| Formula | Space group | Case | Theory | Remark | Result | observed |
|---|---|---|---|---|---|---|
| BaTa₄O₆ | P4/mmm | - | revTPSS | - | density of states N(E) averaged over approximately EF ± 0.4 eV 0.206 states/eV per atom | - |
| Al₅B₂N₅P₂ | R3m | - | r²SCAN-L | - | density of states N(E) averaged over approximately EF ± 0.4 eV 0.262 states/eV per atom | - |
| Ba₂LuWO₆ | I4/mmm | - | r²SCAN | - | density of states N(E) averaged over approximately EF ± 0.4 eV 0.325 states/eV per atom | - |
| Mn₅Co₆In | Cmmm | - | GGA-PBEsol | doubtful | density of states N(E) averaged over approximately EF ± 0.4 eV 0.762 states/eV per atom | - |
| RuIn₂ | I4/mcm | on the lattice of RuSn2 | vdW-DF-cx | - | density of states N(E) averaged over approximately EF ± 0.4 eV 0.724 states/eV per atom | - |
| NbMo₃S₃Se₅ | P3m1 | at 1 GPa | HSE06+D3(BJ) | - | density of states N(E) averaged over approximately EF ± 0.4 eV 0.162 states/eV per atom | - |
| TiNiSi-type MnCoSi | - | +2% uniaxial strain along [010], other dimensions held | GGA-PBEsol | - | density of states N(E) averaged over approximately EF ± 0.4 eV 0.695 states/eV per atom; spin polarization near the Fermi level -23.73 %; largest atomic spin magnetic moment 2.814 Bohr magnetons; E_strain 3.647 meV/atom; σ_uniaxial (tensile > 0) 5.480 GPa | unstrained MnCoSi (Pnma): ordered moment = 2.2 μB (powder, for Mn, neutron diffraction) |
| TiMo₃Se₂Te₆ | P3m1 | -1.5% biaxial strain in the (0001) plane, other dimensions held | DFT-LDA | - | density of states N(E) averaged over approximately EF ± 0.4 eV 0.342 states/eV per atom | - |